Crystal, Space group, System, Functional, Calculated lowest direct bandgap [eV], expt.
AgF2, I4/mcm, "(100) surface, 8.3 Å film", r²SCAN+rVV10, 0.354, "bulk AgF2 (alpha-AgF2, Pbca): band gap = 2.2 eV (ceramic, spectroscopic ellipsometry)"
tetragonal ZnTa₂O₆, "P4₂/mnm, no. 136", "(100) slab, 9.5 Å thin film", vdW-DF3-opt2, 3.457, bulk ZnTa2O6 (Pbcn): band gap = 4.36 eV